Simulation summary

At the GW (G₀W₀@r2SCAN) level, C5A3 (pentacalcium trialuminate) (start: r²SCAN) shows a theoretical band gap of 7.21 eV. At the HSE level, HfZr₂N₄ (space group Cmcm) shows a theoretical band gap of 0.68 eV. According to r²SCAN, alpha-NaAlO2 (space group R-3m) has a theoretical band gap of 5.90 eV. At the HSE level, calcite-type magnesium carbonate shows a theoretical band gap of 7.16 eV. At the r²SCAN level, α-Rb2Te (space group Pnma) shows a theoretical band gap of 2.25 eV. In the lab, Rb2Te (phase not stated) shows a band gap of 3.3 eV. According to HSE, Ge₅As₂Te₈ (space group C2) has a theoretical band gap of 0.51 eV. According to DD-RSH-CAM, DyBiSe₃ (space group Pnma) (remark: 4f levels left out) has a theoretical band gap of 1.81 eV. At the HSE level, Sc₁₆Ge₁₅VO₅₆ (space group R-3m) shows a theoretical band gap of 3.52 eV. According to G0W0 with spin-orbit coupling, cubic perovskite CsCaBr3 (space group Pm-3m) has a theoretical band gap of 7.15 eV. According to HSE, KC₄O₃N₂H₄I (space group P2₁/c) has a theoretical band gap of 4.04 eV. At the HSE level, NaBa3NbO6 (space group R-3c) shows a theoretical band gap of 4.64 eV. According to GW (G₀W₀@r2SCAN), grossular (Ca₃Al₂Si₃O₁₂) (start: r²SCAN) has a theoretical band gap of 8.56 eV. At the GW (G₀W₀@r2SCAN) level, Ga₃AlN₄ (space group Pm) (start: r²SCAN) shows a theoretical band gap of 4.12 eV. As measured, Al0.25Ga0.75N (alloy, amorphous) has an optical gap of 4.1 eV (film, from transmission cutoff near 300 nm, UV-visible transmission). According to r2SCAN+rVV10, HgCd₄Te₅ (space group I-4m2) has a theoretical band gap of 0.79 eV. Experiment gives HgCd4Te5 (alloy, F-43m) a band gap of 1.05 eV (300 K, optical transmission). According to r²SCAN, Ca₃Zr₂O₇ (space group Cmc2₁) has a theoretical band gap of 4.56 eV. At the r2SCAN+rVV10 level, Li2Ac2Sn3 (space group Cmcm) shows a theoretical band gap of 0.00 eV. At the an optimally tuned hybrid level, anatase titania (space group I4₁/amd) shows a theoretical band gap of 3.78 eV. When it is measured, the optical gap is 3.2 eV (the edge, not the first allowed direct transition, at room temperature, by optical absorption). According to r²SCAN, ZnGa2GeN4 (space group Pmn21) has a theoretical band gap of 2.27 eV. Experimentally, ZnGa2GeN4 (alloy, P63mc) has a band gap of 3.02 eV. At the r²SCAN level, Ti₆ON₂ (space group P-31m) shows a theoretical band gap of 0.00 eV. At the evGW0 level, AlGeTe₃ (space group P-31m) shows a theoretical band gap of 1.59 eV. According to HSE, Na8Tl7PbNi8F48 (space group P312) has a theoretical band gap of 1.54 eV. According to PBE0, Ba₈Sr₂₃TiO₃₂ (space group Pmmm) has a theoretical band gap of 2.18 eV. According to HSE, Cs₂Pb₂Te₃ (space group C2/c) has a theoretical band gap of 1.16 eV. At the HSE level, Ba₃Ca₂Si₂N₆ (space group C2/c) shows a theoretical band gap of 2.68 eV. According to DD-r2SCANH with spin-orbit coupling, BaNb4O11 (space group P6322) has a theoretical band gap of 4.49 eV. According to HSE, HgZnSe₂ (space group R3m) has a theoretical band gap of 0.76 eV. At the DD-r2SCANH with spin-orbit coupling level, zinc-blende MgSe (space group F-43m) shows a theoretical band gap of 4.52 eV. In the lab, it shows a band gap of 4.05 eV (zinc blende, 300 K). According to HSE, HfZr₃O₈ (space group I-42m) has a theoretical band gap of 5.86 eV. At the r²SCAN level, Be₂SnSiP₄ (space group I-4) shows a theoretical band gap of 1.18 eV. At the HSE level, Cu8Mg16In7TaSe32 (space group P1) shows a theoretical band gap of 0.49 eV. At the HSE level, Li2FeI4 (space group P-42m) shows a theoretical band gap of 3.31 eV. According to HSE, zinc orthotitanate (space group Pnma) has a theoretical band gap of 4.85 eV. Experiment gives Zn2TiO4 (cubic inverse spinel, Fd-3m) an optical gap of 3.56 eV (direct Tauc plot, phase assigned within multiphase powder, diffuse reflectance Tauc plot).